Simulation summary

Ba3In2As2P2 (space group Cm), -0.75% biaxial strain in the (001) plane / GW (G0W0 from r²SCAN) / calculated band gap: 0.67 eV
CaPO3 (space group R-3, no. 148) / r2SCAN meta-GGA / energy of formation: -2.22 eV per atom
CeZnCd (space group P-62m, no. 189) / rMS-RPBEl (remark: doubtful: it includes the strain energy of another functional's geometry) / energy of formation: -0.24 eV per atom
Ta2Ru5Co (space group P4/mmm, no. 123), ε_biax = -3% in the (100) plane / r2SCAN meta-GGA / calculated band gap: 0.00 eV
CaHgAs (space group P63/mmc) / r2SCAN meta-GGA (remark: doubtful: it includes the strain energy of another functional's geometry) / energy of formation: -0.60 eV per atom
ZrTi2VC4 (space group C2/m, no. 12) / r2SCAN meta-GGA / shortest distance from C to its first shell of neighbours: 2.119 Å / longest distance from C to its first shell of neighbours: 2.267 Å
L12 AuCu3 / SevenNet-l3i5 (machine-learned potential) / volume: 13.4 Å³ per atom [measured: volume = 13.08 Å³/atom (diffraction)]
cubic Hf3N4, +2.4% axial strain along [111] at fixed cross-section / r2SCAN meta-GGA / hole mass (harmonic mean over directions): 0.598 m_e / energy relative to the unstrained cell: 5.730 meV/atom / uniaxial stress, positive in tension: 6.543 GPa
YFe (space group P63/mmc, no. 194) / HSE06 hybrid DFT / elastic constant C13: 45.30 GPa / elastic constant C33: 244.4 GPa / elastic constant C44: 33.90 GPa / Poisson's ratio (Hill average): 0.288 / longitudinal speed of sound in a polycrystal: 5.143 km/s / transverse speed of sound in a polycrystal: 2.806 km/s
Ca2Pb4Se3S3 (space group P2/m) / DFT-LDA / bulk modulus: 62 GPa
Si4CSn3 (space group R3m, no. 160) / MS1 (remark: doubtful: it includes the strain energy of another functional's geometry) / energy of formation: 0.67 eV per atom
CTe2 (space group P42/mnm), at 2 GPa / vdW-DF3-opt1 / volume: 29.1 Å³ per atom